Mo1 S3 Sn1 Te1 (P3m1) | PBE+D3(BJ) | volume per atom: 21.2 Å³/atom
Co3 Fe3 Pd1 (R3) | DFT-PBEsol | electronic DOS in a window of about ±0.2 eV centered on the Fermi energy: 0.868 states/eV per atom | near-EF spin polarization: -59.75 % | largest on-site spin moment: 2.593 μ_B
Hg1 Pb4 Pd1 (I422), ε_[001] = -2%, uniaxial | PET-OMat-S (machine-learned potential) | ΔE vs. the undeformed cell: 2.974 meV/atom | uniaxial stress σ (positive in tension): -1.741 GPa
Fe2 Si2 Y1 (I4/mmm) | DFT-PBEsol | volume per atom: 14.5 Å³/atom
manganese(II) fluoride, two-dimensional crystal | DFT-PBE | ⟨dNN⟩: 2.156 Å | thickness d from the bottommost to the topmost atom: 1.927 Å | length of lattice vector a: 3.342 Å | mean distance between the fluorine site and the 3 closest atoms: 2.156 Å
Mg1 O2 Pb1 (P4mm), fixed MgSnO₂ cell | LAK | calculated direct gap Eg,dir: 2.736 eV
Al1 La2 O6 Sc1 (P4/mmm) | HSEsol | calculated E_gap: 4.28 eV
B3 Ga1 N3 P1 (P3m1), fixed AlB₃N₃P cell | r²SCAN+D3(BJ) | harmonic mean of the directional hole effective masses: 0.551 m₀
O6 Rb1 Sc1 Ti2 (I4̄2m), at a pressure of 5 GPa | GLLB-SC | calculated E_gap: 4.01 eV
Co2 Ge1 Pt2 Si1 (P6̄m2) | DFT-PBE (remark: doubtful) | volume per atom: 13.6 Å³/atom
As1 Ga5 N2 P2 (R3m), ε_[0001] = -2%, uniaxial | DFT-PBE | volume per atom: 17.5 Å³/atom
Ag1 Cl2 Li1 (R3̄m) | DFT (LDA) | bulk elastic modulus: 48 GPa
tantalum arsenide (P6₃/mmc) | MACE-MPA-0 (machine-learned potential) | volume per atom: 17.2 Å³/atom
polar orthorhombic zirconia, biaxially strained by -1% in the (100) plane | DFT-PBEsol | d_max from O to its first coordination shell: 2.235 Å | ε⊥ (normal to the (100) plane): 0.731 %
Mn2 Ni5 Pt1 (P4/mmm), ε_[100] = -2%, uniaxial | DFT-PBEsol | unit cell dimension c: 7.165 Å | calculated density: 10.89 g/cc | ⟨dNN⟩: 2.476 Å | distance from platinum to the closest atom in its first coordination shell: 2.524 Å | d_max from Pt to its first coordination shell: 2.594 Å | mean strain normal to the load axis: 0.765 %
Ag1 As1 Li2 (Cmcm), fixed Li₂AgSb cell | DFT-PBE | lowest Γ-point phonon frequency excluding acoustic modes (imaginary reported as negative): -33.68 cm-1
Ba1 Bi1 Cd1 F1 (P4/nmm) | DFT-r2SCAN (remark: doubtful: it includes the strain energy of another functional's geometry) | enthalpy of formation: -1.95 eV/atom
LiGaS2 (P-3m1), +3% biaxial strain in the (0001) plane | DFT-HSE06 | calculated direct gap Eg,dir: 2.959 eV; vs experimental value: LiGaS2 (Pna21): optical gap 4.02 eV (at 80 K, from a Tauc plot of absorption, on a single crystal)
S3 Se2 Zn5 (R3m), under +1.5% shear between [112̄0] and [11̄00] | DFT-PBEsol | harmonic mean of the directional hole effective masses: 0.353 m₀ | ΔE vs. the undeformed cell: 0.454 meV/atom | τ: 0.472 GPa
CoNiO2 (P4/mmm) | DFT-PBEsol (remark: not the ground state) | enthalpy of formation: -0.51 eV/atom
S1 Se3 Sn1 Ti1, two-dimensional crystal, uniaxial Δa/a0 = -1%, with a the shortest lattice vector | PET-OMAD-S (machine-learned potential) | lowest Γ-point phonon frequency excluding acoustic modes (imaginary reported as negative): 51.03 cm-1
M'-yttrium tantalate (P2/c) | MACE-MPA-0 (machine-learned potential) | enthalpy of formation: -3.43 eV/atom; vs experimental value: formation enthalpy -2067 kJ/mol (M' monoclinic, powder, 298 K, oxide melt solution calorimetry with literature oxide enthalpies)
Ga1 In2 O6 Y1 (R3), ε_[11̄00] = -1%, uniaxial | DFT-PBE (remark: doubtful) | harmonic mean of the directional hole effective masses: 1.897 m₀
In2 Ni3 (R3̄m), under +2.4% shear between [112̄0] and [11̄00] | DFT-PBE | ⟨dNN⟩: 2.597 Å | distance from indium to the closest atom in its first coordination shell: 2.621 Å | d_max from In to its first coordination shell: 2.730 Å
La1 Mg1 Os1 Y1 (F4̄3m) | DFT-PBEsol | volume per atom: 22.9 Å³/atom
cadmium telluride, uniaxial [001] strain of +1%, laterally clamped | GW (G0W0 from PBE) | calculated direct gap Eg,dir: 1.217 eV; vs experimental value: unstrained CdTe (cubic, F-43m): band gap 1.44 eV (direct)
ZrTi3Mo4Si8 (C2), -0.75% uniaxial strain along [100] | DFT-PBEsol | electronic DOS in a window of about ±0.4 eV centered on the Fermi energy: 0.607 states/eV per atom | ΔE vs. the undeformed cell: 0.361 meV/atom | uniaxial stress σ (positive in tension): -0.793 GPa
Cu3Au-type TaIr₃ | DFT-PBE (remark: without LO-TO splitting) | highest optical phonon frequency at Γ: 170 cm-1
Hg2 Pb1 S1 Se2 (P3̄m1) | DFT-HSE06 | calculated E_gap: 0.00 eV
YScSi2O7 (C2) | MACE-MPA-0 (machine-learned potential) (remark: without LO-TO splitting) | highest optical phonon frequency at Γ: 1014 cm-1
Al1 In1 Sb2 (P4̄m2), biaxially strained by +0.5% in the (001) plane | DFT-PBEsol | length of lattice vector a: 4.504 Å | unit cell dimension c: 6.288 Å | calculated density: 5.017 g/cc | ⟨dNN⟩: 2.718 Å | distance from aluminum to the closest atom in its first coordination shell: 2.688 Å | d_max from Al to its first coordination shell: 2.688 Å
O6 Pb1 Sr1 Ti2 (Fm3̄m), fixed BaSrTi₂O₆ cell | DFT-PBEsol | ⟨dNN⟩: 2.135 Å | mean distance between the lead site and the 12 closest atoms: 2.788 Å